Co4 Ge1 La2 N2 Si1 [Amm2, no. 38], AFM, alternating (010) planes | PBEsol | density: 7.726 g/cm³ | mean distance to the nearest neighbour: 2.067 Å
Co1 Ni4 Pt1 [Pm, no. 6] | PET-OMat-S (machine-learned potential) | bulk modulus: 200 GPa
1T-NbS2 [P-3m1, no. 164], -1% [0001] uniaxial strain | r²SCAN+D3(BJ) | lattice constant a: 3.368 Å | lattice constant c: 5.806 Å | density: 4.573 g/cm³ | mean distance to the nearest neighbour: 2.470 Å | shortest distance from Nb to its first shell of neighbours: 2.470 Å | longest distance from Nb to its first shell of neighbours: 2.470 Å [lab value: NbS2 (P-3m1): a = 3.42, c = 5.938 Å (film, 293 K, synchrotron powder XRD); unstrained NbS2 (rhombohedral, R3m): density = 4.4 g/cm³ (298 K)]
CH7N7O4 [Pc, no. 7], biaxially strained by +1.5% in the (001) plane | r²SCAN+D3(BJ) (remark: doubtful) | electron effective mass: 7.39 m_e
Ga5Sb3S [P63/mcm] | PBEsol | volume: 21.5 Å³/atom
O1 Zn1 | SCAN+rVV10 | electron effective mass: 0.18 m_e [lab value: electron mass = 0.27 m_e (mean value)]
Sn3Ge5Se2Te6 [Cm] | PET-OMat-S (machine-learned potential) | shear modulus (Hill average): 16.51 GPa | Young's modulus (Hill average): 41.54 GPa | Poisson's ratio (Hill average): 0.258 | longitudinal speed of sound in a polycrystal: 2.946 km/s | transverse speed of sound in a polycrystal: 1.682 km/s | elastic Debye temperature: 180.7 K
Co3 Fe1 Sc2 [R-3m, no. 166], biaxially strained by -0.8% in the (0001) plane | PBEsol (remark: doubtful) | lattice constant c: 11.47 Å | strain normal to the (0001) plane: 0.518 %
InSO3H [P-1], on the lattice of InSeO3H | PBEsol | onset of strong absorption (10 per μm): 3.260 eV | reflectance at 589 nm: 14.21 % | refractive index at 589 nm: 2.191 | extinction coefficient at 589 nm: 0.181 | refractive index at 193 nm: 1.957 | extinction coefficient at 193 nm: 0.988
Bi2 In1 [P6/mmm, no. 191] | optB88-vdW | volume: 33.4 Å³/atom
C5H8O3 [C2/c, no. 15] | r²SCAN+D4 | calculated smallest direct gap: 6.818 eV
Fe1 Ni1 Pt2 [P4/mmm, no. 123], uniaxially strained by +1% along [100], zero transverse strain | PBEsol | magnetic moment: 1.17 μB/atom
Cr1 Ga1 Pt1 [P3m1, no. 156] | PBEsol (remark: doubtful; without LO-TO splitting) | highest zone-center phonon: 258 cm-1
In2 Mg1 Se4 [P-42m, no. 111] | LDA (remark: doubtful: it includes the strain energy of another functional's geometry) | formation energy: -0.69 eV/atom
O5 Pd1 S2 [C2/c, no. 15], biaxially strained by +1.2% in the (010) plane | PBEsol+DMFT | largest lasting moment of a d shell in the paramagnet: 0.000 μB | largest instantaneous moment of a d shell: 0.793 μB
C2 N4 O4 Te3 [C2/c, no. 15] | r²SCAN+D3(BJ) | volume: 17.6 Å³/atom
monoclinic BaBiO3 [C2/m, no. 12] | SevenNet-l3i5 (machine-learned potential) | formation energy: -1.82 eV/atom
CsAuS2O8 [P-1] | PBEsol (remark: doubtful) | electron effective mass: 4.43 m_e
Ni5FeCo4 [P4/mmm] | rev-vdW-DF2+SOC | density of states within about 0.2 eV of the Fermi level: 1.386 states/eV per atom | largest spin moment on one atom: 2.674 μB | largest orbital moment on one atom, in size: 0.107 μB
Cu1 Ta2 Ti1 [P4mm, no. 99] | PET-OMat-S (machine-learned potential) | lowest optical phonon at the zone centre (negative if imaginary): 112.6 cm⁻¹
Au4 W1 [I4/m, no. 87], uniaxially strained by +2% along [100], zero transverse strain | r2SCAN | density of states within about 0.2 eV of the Fermi level: 0.929 states/eV per atom | energy relative to the unstrained cell: 4.575 meV/atom | uniaxial stress, positive in tension: 4.195 GPa
C4 Ti1 V2 W1 [C2/m, no. 12] | BEEF-vdW | density of states within about 0.2 eV of the Fermi level: 0.467 states/eV per atom
Cu1 P2 Si1 [Ima2, no. 46] | PBEsol | density of states within about 0.4 eV of the Fermi level: 0.305 states/eV per atom
Cs1 Ir1 S2 [P6_3/mmc, no. 194] | r2SCAN | electron effective mass: 0.42 m_e